ordered Mn2Ga0.5Al0.5 (Cmmm) by r2SCAN -> volume per atom 11.3 Å3/atom
MoCo3 (P-6m2) by PBEsol -> magnetic moment per atom 0.95 Bohr magnetons per atom
W (Fd-3m) by LDA -> calculated E_g 0.00 eV; vs measured: W (Im-3m): band gap 0 eV (a metal, no gap)
BiTiZr6 (R-3) by MACE-MPA-0 (machine-learned potential) -> volume per atom 22.4 Å3/atom